Simulation summary

When W$_{2}$BiCuO$_{8}$ (No. 1) (+1% (001) biaxial strain) is calculated with r2SCAN meta-GGA, the atomic volume is 13.4 Å³ per atom. Experimentally, unstrained W2BiCuO8 (P1) has a volume of 13.12 Å³/atom (diffraction).